Calculated properties

CsSbS2 in P21/c was studied in HSE06, on the structure from r2SCAN+rVV10, where its high-frequency dielectric constant (HSE06) equals 5.08.
Na2ZnPtO4 (sodium zinc platinum oxide) in P2/c (temperature: 600, bands: hse06, carriers: holes, doping: 19) was studied in r2SCAN's bands fitted to HSE06's (with spin-orbit coupling), where its electronic band gap used (HSE06 hybrid functional, spin-orbit effects included) equals 3.65 eV.
Within phonons alone in r2SCAN, at 300 K, intermetallic Sr2Zn3Al in P-6m2 is found to have an electron mean free path λ at 300 K (r2SCAN, with any SOC correction) of 5.1 nm and a r2SCAN electron-phonon resistivity at 300 K, SOC-corrected where applicable of 27.26 μΩ·cm.
Within the Boltzmann equation for a metal (r2SCAN, scaled by Ziman's formula, with PBEsol's spin-orbit correction), intermetallic Sr2Ir2Sn in Immm (spin-orbit: if heavy) is found to have a ρph(77 K) from Ziman's formula (r2SCAN, with any SOC correction) of 9.77 μΩ·cm.
Within HSE06, ScSI in Pmmn is found to have a calculated smallest direct band-gap energy Eg,dir of 2.75 eV.
Within r2SCAN+rVV10, for the best-conducting or the mean polarisation, Ti5CN4 in R-3m (remark: above a zero of ε1 at 2.25 eV that is too damped to count) is found to have a lowest plasmon energy for the most conductive or the average polarisation of 12.61 eV.
Within optB86b-vdW, TaBSe in R-3m is found to have an atomic volume of 15.0 Å³/atom.
Within r2SCAN+rVV10, Sc10In3Te3 (scandium indium telluride) in P-62m is found to have a net magnetization of 0.00 μ_B/atom.
Within r2SCAN, of the electrons alone, at long wavelengths, Ag2BeSiS4 in I-4 is found to have a birefringence magnitude of 0.106 and an optical index n of 2.429.
Within r2SCANh, chrysoberyl (Al2BeO4) is found to have a ΔEf of -3.26 eV/atom. Experiment gives it a formation enthalpy of -2301 kJ/mol (298 K, Kubaschewski's thermochemical tables).
Within r2SCAN+rVV10, the Bi2AsSe(0001) surface in R-3m is found to have a surface energy per unit area of 0.29 J/m^2.
The (0001) surface plane of Mn2Pd4InSb (manganese palladium indium antimonide) in R-3m was studied in r²SCAN, where its work function Φ equals 4.83 eV.
Within r2SCAN+rVV10, the Ba3BO3As(11-24) surface in P63/mmc is found to have a surface energy per unit area of 0.83 J/m^2.
Within r²SCAN, the intermetallic Nb5Sn(151) surface in Cmmm is found to have a work function Φ of 4.22 eV.
Within r²SCAN, the (001) surface plane of Y5HfN5 (yttrium hafnium nitride) in C2/m is found to have a work function Φ of 2.65 eV.
C15 Co2Y was studied in r²SCAN, where its net magnetization equals 0.67 μ_B/atom. In the lab, Co2Y (amorphous) shows a saturation moment per atom of 1.07 μB (per Co atom, extrapolated to 0 K).
Within an independent-particle absorption spectrum (r2SCAN, shifted to HSE06's gap), AgBiW2O8 (silver bismuth tungsten oxide) in C2/m is found to have a calculated absorption onset relative to the band gap of 0.15 eV, a birefringence value (Δn) at λ = 589 nm of 0.124 and a n at 589 nm of 2.29.
CoSnGe (cobalt tin germanide) in F-43m was studied in r²SCAN, where its hyperbolic bandwidth equals 0.00 eV, its CIELAB chroma C*ab equals 17, its L* equals 80.1, its colour coordinate a* equals -10, its b* equals 14 and its minimum plasma energy over polarizations equals 5.23 eV.
AlScO3 perovskite was studied in DD-r2SCANH, where its Eg^dir − Eg (DD-r2SCANH) equals 0.17 eV.
Within r²SCAN, Lu2GeTe in R-3m is found to have a ΔEf of -1.26 eV/atom.
RbZn4P3 (rubidium zinc phosphide) in P4/mmm was studied in r2SCAN+rVV10, where its modulus of elasticity in shear equals 28 GPa and its Young modulus equals 70 GPa.
K4PdP2O8 in P-1 was studied in r2SCAN+rVV10, where its ΔEf equals -2.23 eV/atom.
MgZn2P2 (magnesium zinc phosphide) in P-3m1 was studied in HSE06, where its calculated smallest direct band-gap energy Eg,dir equals 2.15 eV.
Within r²SCAN, ZrRhP (zirconium rhodium phosphide) in Pnma is found to have a modulus of elasticity in shear of 109 GPa and a Young modulus of 278 GPa.